crystal, symmetry, system, method, remark, result, observed
SnSi4Ge5, I-4, "ε_[001] = -0.5%, uniaxial", AM05, doubtful, average electron effective mass 0.27 m₀, -
SnTe2, -, ultrathin sheet, PBEsol, without LO-TO splitting, highest optical phonon frequency at Γ 178 cm^-1, -
CrBr3, -, "ultrathin sheet, biaxially strained in plane by +1%", optB86b-vdW, -, "max. atomic spin moment m_s 2.968 μB; elastic strain energy 0.731 meV/atom; average in-plane stress σ_2D (+ tensile, − compressive) 0.426 N/m", -
Cu2ZnTiSe4, I-42m, -, PBE, -, harmonic mean of the directional hole effective masses 1.490 m₀, -
Rb2Se, Fm-3m, keeping the Rb2S lattice, PBE, without LO-TO splitting, highest optical phonon frequency at Γ 115 cm^-1, -
K4ZnP2, C2221, +4.5% isotropic strain within the (001) plane, TPSS, doubtful, harmonic mean of the directional hole effective masses 1.503 m₀, -
LiBiO2, P4mm, +1.5% isotropic strain within the (100) plane, MACE-MPA-0+D3(BJ) (machine-learned potential), doubtful: the cell's symmetry or starting geometry may have kept it from a lower structure, elastic strain energy 0.118 meV/atom; average in-plane stress (σ_xx + σ_yy)/2 (tensile > 0) 0.113 GPa, -
Hf3W3Al2C4, P3m1, -, PBEsol, -, density of electronic states g(E) within roughly 0.4 eV on either side of the Fermi level 0.373 states/eV per atom, -
Cs2AgScF6, Fm-3m, -, PBE, -, Poisson's ratio (Voigt–Reuss–Hill average) 0.347; polycrystalline longitudinal sound velocity 3.656 km/s; S-wave velocity of the polycrystalline material 1.768 km/s; elastic Debye temperature θ_D 222.1 K, -
BaCuO2, Cmmm, -, MACE-MPA-0 (machine-learned potential), -, energy relative to the Cmcm phase 96.85 meV/atom, -
Y3Ni13B2, P6/mmm, external pressure of 1.5 GPa, r²SCAN, -, magnetization M 0.09 Bohr magnetons per atom, "Y3Ni13B2 (phase not stated) at ambient pressure: saturation moment per atom 0.0139 μB (5 K, in 5 T, weak ferromagnetism)"
A15 V3As, Pm-3n, +1% biaxial strain in the (110) plane, PET-OMat-S (machine-learned potential), without LO-TO splitting, highest optical phonon frequency at Γ 267 cm^-1, -
Y2ScInN4, R3m, -1.2% isotropic strain within the (0001) plane, PBE, -, average electron effective mass 0.37 m₀, -
Al5P2As2Sb, I-4m2, -, r2SCAN+rVV10, doubtful, average electron effective mass 0.44 m₀, -
2H-WS2, P63/mmc, -1.5% uniaxial strain along [11-20], r2SCAN+D3(BJ), -, volume 17.8 A^3/atom, unstrained WS2 (P63/mmc): volume 17.68 Å³/atom (diffraction)
Pb2NbTiO6, P4/mmm, +1% uniaxial strain along [110], PBE, -, average transverse strain -0.339 %, -
spinel ZnNi2O4, -, in the ferromagnetic phase, AM05, -, magnetization M 0.28 Bohr magnetons per atom, -
Nb4AsP3, C2, -, PBE, -, formation energy -0.94 eV/atom, -
cubic perovskite CaSnO3, Pm-3m, -, GW (G0W0 from PBEsol), -, calculated E_g 2.96 eV, "CaSnO3 (orthorhombic perovskite, Pnma): band gap 4.4 eV"
Cu3In2AlO6, P-3m1, -0.5% isotropic strain within the (10-10) plane, PBEsol, -, average electron effective mass 0.56 m₀, -
Sc2GaN3, P-3m1, -, PBE, -, calculated E_g 0.80 eV, -
Ga5AlN6, P31m, "+2% uniaxial strain along [11-20], other dimensions held", HSE06@PBE, -, calculated smallest direct gap 3.139 eV, -
Ta2SiS2, R-3m, -, PBE, doubtful: it includes the strain energy of another functional's geometry, formation energy -0.59 eV/atom, -
Ba2ZrPbO6, P4/mmm, +0.5% isotropic strain within the (110) plane, PBE, -, average electron effective mass 0.29 m₀, -